{"formula": "SrSe2", "sg": "C2/c, monoclinic", "xc": "AM05", "cell volume per atom [Å³ per atom]": 29}
{"formula": "RbCsAu4P2", "sg": "I-4m2, tetragonal", "xc": "TM", "cell volume per atom [Å³ per atom]": 31}
{"formula": "PbGe5", "sg": "Cm, monoclinic", "xc": "MACE-MPA-0 (machine-learned potential)", "cell volume per atom [Å³ per atom]": 26}
{"formula": "SrCa5Ge2O2", "sg": "I4/mmm, tetragonal", "xc": "r2SCAN+rVV10", "cell volume per atom [Å³ per atom]": 21}
{"formula": "YAlF6", "sg": "Fm-3m, cubic", "case": "under biaxial strain of +1.5% in the (001) plane", "xc": "revTPSS", "cell volume per atom [Å³ per atom]": 16}
{"formula": "CaC2-III", "sg": "C2/m", "xc": "PET-MAD-S 1.6+D3(BJ) (machine-learned potential)", "cell volume per atom [Å³ per atom]": 16, "measured": "CaC2 (P-1): volume = 16.32 Å³/atom (diffraction)"}
{"formula": "NbMoPt4", "sg": "Pmmm, orthorhombic", "xc": "vdW-DF3-opt1", "cell volume per atom [Å³ per atom]": 15}
{"formula": "WMoPt4", "sg": "P4/mmm, tetragonal", "xc": "EAM (force field)", "cell volume per atom [Å³ per atom]": 16}
{"formula": "ScCu4In", "sg": "F-43m", "xc": "rMS-RPBEl", "cell volume per atom [Å³ per atom]": 15}
{"formula": "NaAlSe2", "sg": "R-3m, rhombohedral", "xc": "DFT (PBEsol)", "cell volume per atom [Å³ per atom]": 21, "measured": "NaAlSe2 (C2/c): volume = 24.88 Å³/atom (diffraction)"}
{"formula": "TaIr3Al2", "sg": "P4/mmm, tetragonal", "xc": "DFT (LDA)", "cell volume per atom [Å³ per atom]": 14}
{"formula": "AuAlS2", "sg": "P63/mmc", "xc": "mBEEF", "cell volume per atom [Å³ per atom]": 19}
{"formula": "CuGaSeTe", "sg": "I212121, orthorhombic", "xc": "PET-OMat-S+D3(BJ) (machine-learned potential)", "cell volume per atom [Å³ per atom]": 24}
{"formula": "SnSb2Te4", "sg": "R-3m, rhombohedral", "xc": "DFT (LDA)", "cell volume per atom [Å³ per atom]": 31, "measured": "volume = 31.94 Å³/atom (diffraction)"}
{"formula": "InSbO3", "sg": "R3m, rhombohedral", "case": "P = 4.5 GPa", "xc": "DFT (LDA)", "cell volume per atom [Å³ per atom]": 15}
{"formula": "In5GaAs3Sb3", "sg": "P3m1, trigonal", "xc": "DFT (PBEsol)", "cell volume per atom [Å³ per atom]": 30}
{"formula": "In2BiSbSe4", "sg": "P2/m, monoclinic", "case": "under biaxial strain of +1.6% in the (001) plane", "xc": "DFT (LDA)", "cell volume per atom [Å³ per atom]": 26}
{"formula": "Sr2Au4ZnAgAl4", "sg": "C2/m, monoclinic", "case": "P = 0.5 GPa", "xc": "DFT (r2SCAN)", "cell volume per atom [Å³ per atom]": 21}
{"formula": "AuBiF4", "sg": "I41/amd", "xc": "hybrid DFT (HSE06)", "cell volume per atom [Å³ per atom]": 16}
{"formula": "Er2O2S", "sg": "P-3m1", "xc": "HISS", "cell volume per atom [Å³ per atom]": 16}
{"formula": "GaPO4", "sg": "I-4, tetragonal", "case": "under uniaxial strain of +0.5% in the [110] direction", "xc": "hybrid DFT (HSE06)", "cell volume per atom [Å³ per atom]": 15, "measured": "unstrained GaPO4 (P3121): volume = 12.74 Å³/atom (293 K, diffraction)"}
{"formula": "LT-TiPtGe", "case": "under uniaxial strain of -1% in the [001] direction", "xc": "SOGGA11", "cell volume per atom [Å³ per atom]": 18}
{"formula": "VRu5", "sg": "Cmmm", "xc": "DFT (PBEsol)", "cell volume per atom [Å³ per atom]": 13}
{"formula": "Mo3Ir", "sg": "Pm-3n, cubic", "case": "P = 2.5 GPa", "xc": "hybrid DFT (HSE06)", "cell volume per atom [Å³ per atom]": 15}